Simulation summary

Q: What does r²SCAN give for trigonal Nb2HfN3 (P-3m1)?
A: The density of states within about 0.2 eV of the Fermi level is 0.415 states/eV per atom.

Q: What does GGA-PBE give for orthorhombic Al4CoIr (Cmmm) (uniaxial [100] strain of +0.75%)?
A: The density of states within about 0.2 eV of the Fermi level is 0.418 states/eV per atom.

Task: estimate the r²SCAN result for monoclinic Nb3Ta2N5 (C2/m) (pressurized to 16 GPa).
Answer: density of states within about 0.2 eV of the Fermi level 0.329 states/eV per atom

Task: estimate the GGA-PBE result for antiperovskite Sc3BPb.
Answer: density of states within about 0.2 eV of the Fermi level 0.275 states/eV per atom, shear modulus (Hill average) 66.05 GPa, Young's modulus (Hill average) 155.1 GPa, elastic constant C11 184.2 GPa, elastic constant C12 26.75 GPa and elastic constant C44 58.74 GPa

Q: What does DFT-LDA give for NdGeSi (Imma) (-1.5% biaxial strain in the (001) plane) (remark: doubtful)?
A: The density of states within about 0.2 eV of the Fermi level is 4.129 states/eV per atom and the spin polarisation near the Fermi level is 88.93 %.

Task: estimate the RPBE result for beta-TiPt.
Answer: density of states within about 0.2 eV of the Fermi level 1.416 states/eV per atom and mean Fermi velocity 3.878 10⁵ m/s

Q: What does DFT-LDA give for orthorhombic Pb2AuGe2 (Aea2)?
A: The density of states within about 0.2 eV of the Fermi level is 0.454 states/eV per atom.

Q: What does r²SCAN give for orthorhombic Co2Ru2TiTa (Imm2) ((010) in-plane biaxial strain of -3%)?
A: The density of states within about 0.2 eV of the Fermi level is 1.141 states/eV per atom, the energy relative to the unstrained cell is 32.80 meV/atom and the mean in-plane stress, positive in tension is -13.05 GPa.

Task: estimate the GGA-PBEsol result for CaLaSn6 (P4/mmm) (+2% biaxial strain in the (110) plane, other dimensions held).
Answer: density of states within about 0.2 eV of the Fermi level 0.497 states/eV per atom, energy relative to the unstrained cell 8.438 meV/atom and mean in-plane stress, positive in tension 2.442 GPa

Q: What does LAK give for Ru3Ga (P63/mmc) (remark: doubtful: the average over energy may be far from the value at the Fermi level itself, and can even change the other way)?
A: The density of states within about 0.2 eV of the Fermi level is 0.735 states/eV per atom.

Q: What does GGA-PBE give for tetragonal RuZrSr2O6 (I4/m) (uniaxial [100] strain of +0.5%)?
A: The density of states within about 0.2 eV of the Fermi level is 0.273 states/eV per atom, the spin polarisation near the Fermi level is -99.09 %, the largest spin moment on one atom is 1.094 μB, the energy relative to the unstrained cell is 0.174 meV/atom and the uniaxial stress, positive in tension is 0.894 GPa.

Q: What does rVV10 give for rhombohedral GeIn2S2Te2 (R3m) (pressurized to 1.5 GPa)?
A: The density of states within about 0.2 eV of the Fermi level is 0.569 states/eV per atom.

Q: What does GFN1-xTB (tight binding) give for trigonal MoNbSSe3 (P3m1) (uniaxial [1-100] strain of +1%)?
A: The density of states within about 0.2 eV of the Fermi level is 0.785 states/eV per atom, the energy relative to the unstrained cell is 0.604 meV/atom and the uniaxial stress, positive in tension is 0.959 GPa.

Q: What does GGA-PBE give for CoPtNi2Al4 (I4/mmm) (-1.5% biaxial strain in the (001) plane)?
A: The density of states within about 0.2 eV of the Fermi level is 0.517 states/eV per atom, the spin polarisation near the Fermi level is -23.90 %, the largest spin moment on one atom is 0.824 μB, the energy relative to the unstrained cell is 2.887 meV/atom and the mean in-plane stress, positive in tension is -1.986 GPa.

Q: What does r²SCAN give for orthorhombic Al2B2N3Sb (Amm2) (pressurized to 8 GPa)?
A: The density of states within about 0.2 eV of the Fermi level is 0.155 states/eV per atom.

Q: What does GGA-PBEsol give for orthorhombic NiPt2Ge2 (Amm2) (pressurized to 5 GPa)?
A: The density of states within about 0.2 eV of the Fermi level is 0.406 states/eV per atom.

Task: estimate the revPBE result for Pt2Ni2GeSi3 (Pm) (+3.6% uniaxial strain along [001]).
Answer: density of states within about 0.2 eV of the Fermi level 0.302 states/eV per atom

Task: estimate the GGA-PBE result for tetragonal Fe2KSb2 (I4/mmm) (lattice fixed to that of KFe2As2) (remark: doubtful).
Answer: density of states within about 0.2 eV of the Fermi level 0.464 states/eV per atom

Q: What does rev-vdW-DF2 give for a freestanding sheet of ZrSnS2Te2 (in-plane strain: -0.75%, biaxial)?
A: The density of states within about 0.2 eV of the Fermi level is 0.283 states/eV per atom, the energy relative to the unstrained cell is 1.070 meV/atom and the mean in-plane stress, positive in tension is -0.526 N/m.

Task: estimate the SCAN result for cubic Ru2SrPbO6 (Fm-3m) (pressurized to 6 GPa) (remark: doubtful).
Answer: density of states within about 0.2 eV of the Fermi level 0.205 states/eV per atom and largest spin moment on one atom 1.344 μB

Task: estimate the DFT-LDA result for MnCoSn (P63/mmc).
Answer: density of states within about 0.2 eV of the Fermi level 0.804 states/eV per atom, spin polarisation near the Fermi level -14.70 % and largest spin moment on one atom 2.666 μB

Task: estimate the GGA-PBE result for WMoP2I2 (P-6m2).
Answer: density of states within about 0.2 eV of the Fermi level 0.628 states/eV per atom

Q: What does GGA-PBE give for orthorhombic MoWSiN (Pmm2) (uniaxial [010] strain of +1%)?
A: The density of states within about 0.2 eV of the Fermi level is 0.406 states/eV per atom, the mean Fermi velocity is 3.766 10⁵ m/s, the energy relative to the unstrained cell is 1.001 meV/atom and the uniaxial stress, positive in tension is 2.786 GPa.

Task: estimate the DFT-LDA result for tetragonal Fe2YSi2 (I4/mmm).
Answer: density of states within about 0.2 eV of the Fermi level 0.874 states/eV per atom

Task: estimate the r²SCAN result for tetragonal Ru2TaTi (P4/mmm) ((001) in-plane biaxial strain of +1%) (remark: doubtful: the average over energy may be far from the value at the Fermi level itself, and can even change the other way).
Answer: density of states within about 0.2 eV of the Fermi level 0.747 states/eV per atom

Task: estimate the GGA-PBEsol result for hexagonal Fe4Zr3Sb2 (P-62m) (pressurized to 3 GPa).
Answer: density of states within about 0.2 eV of the Fermi level 0.806 states/eV per atom

Task: estimate the vdW-DF-C09 result for trigonal ReTaS2Se2 (P3m1).
Answer: density of states within about 0.2 eV of the Fermi level 0.735 states/eV per atom, spin polarisation near the Fermi level 4.43 % and largest spin moment on one atom 0.133 μB

Q: What does TPSS give for WC-type NbN (P-6m2) (-1% uniaxial strain along [0001])?
A: The density of states within about 0.2 eV of the Fermi level is 0.113 states/eV per atom.

Task: estimate the GGA-PBEsol result for awaruite (FeNi3) (pressurized to 5 GPa).
Answer: density of states within about 0.2 eV of the Fermi level 0.750 states/eV per atom, mean Fermi velocity 2.887 10⁵ m/s, spin polarisation near the Fermi level -58.82 %, largest spin moment on one atom 2.803 μB, Drude plasma energy (mean over directions) 5.963 eV and resistivity times mean free path, ρλ (mean over directions) 8.342 10⁻¹⁶ Ω m²
Experiment gives FeNi3 (Pm-3m) at ambient pressure an ordered moment of 2.75 μB (for Fe, neutron diffraction).

Task: estimate the RPBE result for TaAs2 (P6222).
Answer: density of states within about 0.2 eV of the Fermi level 0.574 states/eV per atom

Task: estimate the GGA-PBEsol result for hexagonal RuTi (P-6m2).
Answer: density of states within about 0.2 eV of the Fermi level 0.973 states/eV per atom and mean Fermi velocity 3.810 10⁵ m/s

Q: What does GGA-PBEsol give for ε-FeSi-type NiSi?
A: The density of states within about 0.2 eV of the Fermi level is 0.350 states/eV per atom.